Calculated properties

Ra2CaUO6 (C2/m) | r²SCAN | field gradient Vzz (Ra): -6.29 ×10²¹ V/m² | field gradient's asymmetry (Ra): 0.65 | field gradient Vzz (Ca): -0.28 ×10²¹ V/m² | field gradient's asymmetry (Ca): 0.86 | quadrupole coupling size (Ca): 0.274 MHz | highest NQR line (Ca): 0.054 MHz
Pd12Mn3Y (P4/mmm) | r²SCAN | elastic constant (C11): 194 GPa | elastic constant (C12): 131 GPa | elastic constant (C13): 135 GPa | elastic constant (C33): 192 GPa | elastic constant (C44): 78.7 GPa | elastic constant (C66): 75.2 GPa
BeNaRbBr4 (P21/m) | r2SCAN+rVV10 | electrons per atom (filled shells, Rb 4p): 6.0 | band centre from the valence band top (filled shells, Rb 4p): -9.33 eV | electrons per atom (filled shells, Br 4p): 5.5 | band centre from the valence band top (filled shells, Br 4p): -1.37 eV
Sc3TlCs2F12 (R-3m) | r²SCAN | electron density of states mass: 11 m_e | effective density of conduction states at 300 K: 9.8e+20 per cm³ | distance to the next conduction band: 0.00 eV | hole mass: 8.7 m_e | hole density of states mass: 16 m_e | effective density of valence states at 300 K: 1.6e+21 per cm³
C18H20N2O6S2 (C2) | r2SCAN+rVV10 | mean Bader charge (C): 0.36 e | mean Bader charge (H): 0.17 e | mean Bader charge (O): -1.19 e | mean Bader charge (N): -1.27 e | mean Bader charge (S): -0.05 e
In2Ga3Bi2 (C2/m) | r2SCAN+rVV10 | plasma frequency: 6.72 eV | rms Fermi velocity: 10.1 ×10⁵ m/s | resistivity times mean free path: 11.8 ×10⁻¹⁶ Ω m² | lowest plasma frequency: 5.58 eV | highest plasma frequency: 7.37 eV | resistivity times mean free path along best axis: 10.2 ×10⁻¹⁶ Ω m²
LiSr2Be(B2O5)(BO3) (P21/c) | r²SCAN | volume: 11.5 Å³/atom [measured: volume 11.46 Å³/atom (293 K, diffraction)]
PdTlI2Br6 (P1) | r2SCAN+rVV10 shifted to the HSE06 gap | refractive index at 589 nm (at 48° from a): 2.12 | refractive index at 589 nm (at 10° from b): 2.72 | refractive index at 589 nm (at 25° from c): 3.37
AuSr2Sb (Fm-3m) | r2SCAN+rVV10 | electron density of states mass: 1.2 m_e | effective density of conduction states at 300 K: 3.5e+19 per cm³ | distance to the next conduction band: 0.88 eV | hole mass: 0.19 m_e | hole density of states mass: 0.98 m_e | effective density of valence states at 300 K: 2.4e+19 per cm³
C4H14F4N2Si (P21/c) | r2SCAN+rVV10 | calculated least direct gap: 7.68 eV
Ca4PS2 (Cmcm) | r2SCAN+rVV10 | field gradient Vzz (P): 3.80 ×10²¹ V/m² | field gradient's asymmetry (P): 0.98 | field gradient Vzz (S): -0.41 ×10²¹ V/m² | field gradient's asymmetry (S): 0.47 | quadrupole coupling size (S): 0.680 MHz | highest NQR line (S): 0.352 MHz
LaRh (P63/mmc) | r²SCAN | nearest neighbours (La–Rh): 2.94 Å
HfZr3Cu2 (P4/mmm) | r²SCAN | states at Fermi level with spin-orbit coupling: 0.82 per eV per atom | cohesive energy with spin-orbit coupling: 5.17 eV/atom
Ga2SrP2 (P21/c) | HSE | calculated band gap: 1.71 eV
LaMgPd4Sn2 (R-3m) | r²SCAN | shear modulus: 34.2 GPa | Young's modulus: 92.3 GPa | Poisson ratio: 0.35 | density: 8.73 g/cm³ | hydrostatic bulk modulus: 98.7 GPa | universal anisotropy index: 0.24
PuU2N3 (Immm) | r²SCAN | sizes of spin moments (with spin-orbit coupling, U): 1.19 μB | sizes of spin moments (with spin-orbit coupling, Pu): 4.01 μB